Simulation summary

Q: What does r2SCAN+D3(BJ) give for SnRh₈ (I4/mmm)?
A: The electronic DOS in a window of about ±0.2 eV centered on the Fermi energy is 1.494 states/eV per atom.

Experimentally, IrNiSr3O6 (R-3c) has an ordered moment of 1.5 μB (rhombohedral chain structure (K4CdCl6-type), for Ni, 2 K, neutron powder diffraction).
Q: What does r2SCAN meta-GGA give for IrNiSr₃O₆ (R3̄c)?
A: The largest atomic spin magnetic moment is 1.655 Bohr magnetons.

Task: estimate the MACE-MPA-0 (machine-learned potential) result for In₂Te(0 1 0) (C2/m) (film 10.9 angstroms in thickness) (remark: doubtful).
Answer: specific surface energy 0.2 J m-2

Q: What does SevenNet-0 (machine-learned potential) give for Cu on the Zn site in spinel ZnSc₂O₄ (1/4 substitution)?
A: The energy of substitution is 2.3 eV.

Q: What does PET-OMAD-S+D3(BJ) (machine-learned potential) give for Ga2Al5GeSb8 (C2) (middle pair)?
A: The energy change ΔE on forming the pair from isolated defects is 0.189 eV.

Task: estimate the SevenNet-0 (machine-learned potential) result for S on the F site (site 1 of 2) in Cd₄OF₆ (P4₂/nmc) (1/24 substitution).
Answer: energy of substitution 3.9 eV

Task: estimate the GGA-PBEsol result for CoIrGe₂(1 1 0) (P4/mmm) (film 4.1 angstroms in thickness).
Answer: ⟨dNN⟩ 2.506 angstrom, vertical distance between the film's topmost and bottommost nuclei 2.296 angstrom and smallest interatomic separation 2.481 angstrom

Q: What does optB86b-vdW give for a slab cut parallel to the (101) plane of Al₄AuPd (~14 Å thick ({111} of the parent cubic lattice)) (remark: doubtful)?
A: The electronic DOS in a window of about ±0.2 eV centered on the Fermi energy is 0.431 states/eV per atom.

Task: estimate the r2SCAN+rVV10 result for SnTi₄C₂Se(112̄0) (P6̄m2) (film 6.4 angstroms in thickness).
Answer: electronic DOS in a window of about ±0.2 eV centered on the Fermi energy 0.630 states/eV per atom

Task: estimate the r2SCAN meta-GGA result for a neutral Mg-on-Zr antisite (next to 4 Hf and 8 Zr) in Zr₆HfMg (P4/mmm) (32-site supercell).
Answer: mean radial shift ⟨Δr⟩ of the defect's first neighbours (negative if inward) -0.003 angstrom and largest host-atom relaxation distance 0.023 angstrom

Task: estimate the HSE03 result for Pt₂CoW(1 0 0) (I4/mmm) (film 5.7 angstroms in thickness) (remark: doubtful: it includes the strain energy of another functional's geometry).
Answer: specific surface energy 2.3 J m-2

Task: estimate the HSE06 hybrid DFT result for a neutral vacant Ba site (site 1 of 3) in LaBa₅O₆ (C2/m) (36-atom simulation cell, with respect to the elemental phases) (remark: doubtful: it includes the strain energy of another functional's geometry).
Answer: ΔEf 0.3 eV

Q: What does GGA-PBEsol give for the (010) surface of Sc6Se2S3 (C2/m) (16.4 Å film)?
A: The electronic DOS in a window of about ±0.2 eV centered on the Fermi energy is 0.581 states/eV per atom.

Task: estimate the HSE06 hybrid DFT result for Cu₂BaP₄ (Fddd).
Answer: electronic DOS in a window of about ±0.4 eV centered on the Fermi energy 0.059 states/eV per atom

Task: estimate the BLYP result for a neutral N interstitial defect in CuAgRhY₃Mg₃ (P3) (27-site supercell).
Answer: electronic DOS in a window of about ±0.4 eV centered on the Fermi energy 0.693 states/eV per atom

Q: What does HSEsol give for Ga₃Rh₄Sc (R3̄m)?
A: The theoretical bandgap is 0.0 eV.

Task: estimate the r2SCAN+rVV10 result for NbScC₂(112̄0) (P6₃/mmc) (film 8.0 angstroms in thickness) (remark: doubtful: it includes the strain energy of another functional's geometry).
Answer: specific surface energy 3.1 J m-2

Q: What does SG4 give for BaCaCdAsBi(1 0 0) (Cmc2₁) (film 6.8 angstroms in thickness)?
A: The VBM depth below vacuum is 3.7 eV.

Task: estimate the r2SCAN meta-GGA result for Sc₂Sr₂O₅(0 1 0) (C2/m) (film 6.2 angstroms in thickness).
Answer: conduction band minimum below the vacuum level 1.0 eV

In experiments on SnSe (orthorhombic (GeS-type, Pnma)), the ionisation energy is 4.92 eV ((100) face, XPS secondary cut-off).
Task: estimate the r2SCAN meta-GGA result for a sheet of SnSe (P21/m) (2 layers) (remark: doubtful: the cells may differ in a second way, such as a distortion that only some of them made, so their differences needn't come from the stated change).
Answer: VBM depth below vacuum 4.6 eV

Q: What does EAM (force field) give for Mo₁₃W₂ (P1̄)?
A: The bulk modulus is 280 GPa.

Q: What does PET-OMat-S (machine-learned potential) give for RhZrAs(101̄0) (P6̄2m) (film 11.5 angstroms in thickness)?
A: The specific surface energy is 1.7 J m-2.

Task: estimate the r2SCAN+SOC result for a neutral Ga vacancy (site 2 of 2) in BaSrGa2Al2 (P4mm) (24-atom cell).
Answer: electronic DOS in a window of about ±0.4 eV centered on the Fermi energy 0.403 states/eV per atom

Q: What does GGA-PBEsol give for MgCd5Y3Ag3 (Imm2)?
A: The bulk modulus is 74 GPa.

Task: estimate the GGA-PBEsol result for ordered Hf₀.₂₅Zr₀.₂₅Ti₁.₅Mn (I4/mmm).
Answer: bulk modulus 149 GPa

Task: estimate the MACE-MPA-0 (machine-learned potential) result for BaCaSnP2 (Cmc21).
Answer: bulk modulus 42 GPa

Q: What does r2SCAN+SOC give for AlZn₄Pd₅ (P4/mmm)?
A: The electronic DOS in a window of about ±0.2 eV centered on the Fermi energy is 0.314 states/eV per atom.

Q: What does rSCAN give for a neutral vacant Mo site (next to 3 C and 3 N) in Mo₃TiC₂N₂ (P6̄m2) (32-site supercell)?
A: The electronic DOS in a window of about ±0.4 eV centered on the Fermi energy is 0.391 states/eV per atom.

Q: What does PET-OMat-S (machine-learned potential) give for P on the N site (site 1 of 4) in ordered In₀.₂₅Al₀.₇₅N (P2₁) (1/16 substitution)?
A: The energy of substitution is 2.6 eV.

Task: estimate the r2SCAN meta-GGA result for a (001) film of Pd2Ni (about 12 Å thick ({110} on the underlying cubic axes), with Cu for the outermost Pd).
Answer: electronic DOS in a window of about ±0.2 eV centered on the Fermi energy 0.833 states/eV per atom, spin polarization around the Fermi energy -65.04 % and largest atomic spin magnetic moment 0.965 Bohr magnetons

Q: What does r2SCAN meta-GGA give for ZrFe₆Ge₄(0001) (R3̄m) (film 13.1 angstroms in thickness) (remark: not the ground state)?
A: The specific surface energy is 1.5 J m-2.

Q: What does MACE-MPA-0 (machine-learned potential) give for Ni₅Ti₃ (Amm2)?
A: The bulk modulus is 155 GPa.